Sr2ZrSnSi2O10 (P-1) | hybrid DFT (HSE06) | theoretical least direct gap 6.03 eV | density 4.71 g/cm³ | energy above competing phases 14 meV/atom
rhombohedral KCuIn2S4 (R3m, rhombohedral) | hybrid DFT (HSE06) | theoretical least direct gap 1.54 eV | theoretical band gap with spin-orbit coupling 1.31 eV
tetragonal MgZn2BeTe4 (I-4, tetragonal) | hybrid DFT (HSE06) | theoretical least direct gap 2.84 eV
hexagonal GaBS2 (P6_3mc, hexagonal) | r2SCAN+rVV10 | theoretical least direct gap 2.35 eV
orthorhombic strontium thioaluminate (SrAl2S4) (Cccm, orthorhombic) | hybrid DFT (HSE06) | theoretical least direct gap 5.02 eV
eta-aluminum trifluoride | hybrid DFT (HSE06) | theoretical least direct gap 10.77 eV; vs experimental value: AlF3 (R-3c): band gap = 11.0 eV (approximate value)
cubic YBi3O6 (Ia-3, cubic) | hybrid DFT (HSE06) | theoretical least direct gap 3.66 eV
NiMnO3 (Ibca) | hybrid DFT (HSE06) | theoretical least direct gap 2.17 eV | density 5.58 g/cm³ | energy above competing phases 109 meV/atom; vs experimental value: NiMnO3 (rhombohedral, R-3): band gap = 2.2 eV (nanostructure, UV-visible absorption)
tetragonal NaAg2SbO4 (P4_122, tetragonal) | hybrid DFT (HSE06) | theoretical least direct gap 2.18 eV
monoclinic CsRbSiTe3 (P2/m, monoclinic) | hybrid DFT (HSE06) | theoretical least direct gap 1.82 eV
orthorhombic Li2MgBr4 (Fmmm, orthorhombic) | r2SCAN+rVV10 | theoretical least direct gap 4.72 eV
rhombohedral Y2Te2S (R-3m, rhombohedral) | hybrid DFT (HSE06) | theoretical least direct gap 1.53 eV | theoretical band gap with spin-orbit coupling 0.63 eV